Computed values

Al2AsS4 in P4/nnc; r2SCAN meta-GGA; bulk modulus B_0 26 GPa
orthorhombic LaSiAsPH in Pca2_1; r2SCAN meta-GGA; bulk modulus B_0 66 GPa
tetragonal K3GaAl8 in I-4m2; r2SCAN meta-GGA; bulk modulus B_0 39 GPa
hexagonal Y5Ge3 in P6_3/mcm; r2SCAN meta-GGA; bulk modulus B_0 74 GPa
rhombohedral Sc2PS in R-3m; r2SCAN meta-GGA; bulk modulus B_0 102 GPa
cubic GeTe in Fm-3m; r²SCAN+rVV10; bulk modulus B_0 54 GPa; vs expt.: GeTe (R3m): bulk modulus 36.7 GPa (resonant ultrasound spectroscopy at room temperature)
monoclinic Ba4SrGe2N6 in Cc; r2SCAN meta-GGA; bulk modulus B_0 71 GPa
rhombohedral Cu2SnS2Cl2 in R-3m; r2SCAN meta-GGA; bulk modulus B_0 30 GPa
enstatite (MgSiO3); r2SCAN meta-GGA; bulk modulus B_0 109 GPa; vs expt.: bulk modulus 107.5 GPa (enstatite, 298 K, adiabatic, Voigt-Reuss-Hill average)
rhombohedral Hf4AsN4Br2 in R-3m; r²SCAN+rVV10; bulk modulus B_0 79 GPa
tetragonal Zn2GeP2Se in I-4m2; r2SCAN meta-GGA; bulk modulus B_0 77 GPa
rhombohedral CdGe3Te4 in R3m; r2SCAN meta-GGA; bulk modulus B_0 33 GPa